Simulation summary

K2 O3 Ti1(110) surface (space group Cmcm)
functional: r²SCAN
ionisation energy: 3.02 eV

chalcopyrite MgSiAs$_{2}$(110) surface
functional: r²SCAN
ionisation energy: 5.47 eV

Al3 C1 Ta5(10$\bar{1}$1) surface (space group P6$_{3}$/mcm)
functional: r²SCAN
specific surface energy: 2.67 J/m2

Hf4 N6 Y1 (space group Cmcm)
functional: r²SCAN
mean atomic volume: 12.4 Å3/atom

Hf5 O36 Sb1 Sr24(10$\bar{1}$0) surface (space group P$\bar{3}$)
functional: r²SCAN
remark: perhaps lowered by a distortion
specific surface energy: 0.96 J/m2

Ba2 O5 Sc2 (space group Pbam)
functional: r2SCAN+rVV10
shear modulus of elasticity: 55 GPa
modulus of elasticity in tension: 141 GPa

Os1 Pb1 Sc2 (space group P4/mmm)
functional: r²SCAN
magnetization M: 0.00 μB per atom

K2 O11 Sb4 (space group C2/m)
functional: r²SCAN
mean atomic volume: 15.6 Å3/atom

ErAsTe (space group Pnma)
functional: HSE
remark: 4f levels left out
computed direct band gap: 0.58 eV
computed E$_{g}$^SOC: 0.49 eV

stibioclaudetite (SbAsO$_{3}$) (space group P2$_{1}$/c)
functional: r2SCAN+rVV10
magnetization M: 0.00 μB per atom

K1 La1 S4 Si1 (space group P2$_{1}$)
functional: r2SCAN, without spin-orbit coupling, over all directions
effective mass of electrons: 1.77 m_0

SnS (space group Pnma)
functional: vdW-DF-cx
mean atomic volume: 23.7 Å3/atom
experiment: volume = 24.54 Å³/atom (diffraction)

brown phase BaNd$_{2}$CuO$_{5}$
functional: r²SCAN
shear modulus of elasticity: 66 GPa
modulus of elasticity in tension: 170 GPa

Fe1 La1 Si1(001) surface (space group P4/nmm)
functional: RPBE
DFT-RPBE adsorption energy E$_{ads}$ of H: -0.19 eV
DFT-RPBE NH$_{2}$ adsorption energy: -0.50 eV
RPBE adsorption energy of H relative to that of NH$_{2}$: 0.31 eV

Hf1 Mn1 Ni6 (space group Fm$\bar{3}$m)
functional: r²SCAN
theoretical density: 10.18 g/cc
energy above the convex hull of competing phases: 69 meV atom⁻¹
crystal binding energy relative to isolated atoms: 4.97 eV per atom
Fermi-level density of states: 0.48 per eV per atom

Ag3Ge5P6 (space group I-43m), interstitial Cu
functional: the study of a defect (r2SCAN, against HSE06's band edges)
ΔE$_{f}$ of the defect at midgap under optimal growth conditions for its formation: 1.47 eV
interstitial formation energy at mid-gap (elemental reference): 0.99 eV

Th4Pd15Zn (space group P4/mmm), interstitial O
functional: r²SCAN
E$_{bind}$ (single O interstitial): 1.72 eV
excess volume of the cell with one added O atom over the pristine cell: 12.0 Å³
change in total magnetic moment of the cell on adding one O atom: 0.00 μ_B

Bi4 P3 Te1 (space group Pm)
functional: r²SCAN
formation energy from the elements: 0.09 eV per atom

Bi4Sb2Se3 (space group P-3m1), (0001) surface
functional: r2SCAN+rVV10
ionisation energy: 5.73 eV

Cu1 P1 S1 (space group Pnma)
functional: r2SCANh
formation energy from the elements: -0.32 eV per atom

N2 Sc1 Ti2(103) surface (space group Immm)
functional: RPBE
DFT-RPBE adsorption energy E$_{ads}$ of N: -2.98 eV

Ca2Rh3Ga5 (space group Ibam), (011) surface
functional: r²SCAN
specific surface energy: 1.14 J/m2

As2 Ba1 O8 Sn1 (space group C2/m)
functional: the study of doping limits (r2SCAN, against HSE06's band edges)
n-type pinning energy below the CBM: 0.58 eV

Ge1 S4 Si1(100) surface (space group I$\bar{4}$)
functional: r2SCAN+rVV10
ionisation energy: 6.36 eV